Calculated properties

| compound | space group | method | result | expt. |
|---|---|---|---|---|
| kesterite Cu2ZnSnS4 | - | r2SCAN | lowest zone-center optical phonon frequency (negative if imaginary) 77.14 1/cm; mean κ_lat (T = 300 K) 9.485 W/m·K; lattice thermal conductivity perpendicular to the c axis at 300 K 9.335 W/m·K; c-axis phonon thermal conductivity κ_ph at T = 300 K 9.785 W/m·K; Tr(κ_L)/3 at 300 K with zero isotopic mass variance 9.593 W/m·K | thermal conductivity 5.1 W/(m K) (single crystal, 295 K, 3-omega method), thermal conductivity 4.72 W/(m K) (300 K) |
| Nb4VN5 | Amm2, orthorhombic | PBEsol | lowest zone-center optical phonon frequency (negative if imaginary) 209.5 1/cm | - |